How well do first-principles methods describe Ba4TiAs4 (P-43n)?

### Volume
| source | value | notes |
|---|---|---|
| r²SCAN+rVV10 | 33.84 Å³/atom | calculated |
| DFT (r2SCAN) | 34.38 Å³/atom | calculated |
| HSEsol | 33.2 Å³/atom | calculated |
| lab | 33.94 Å³/atom | diffraction |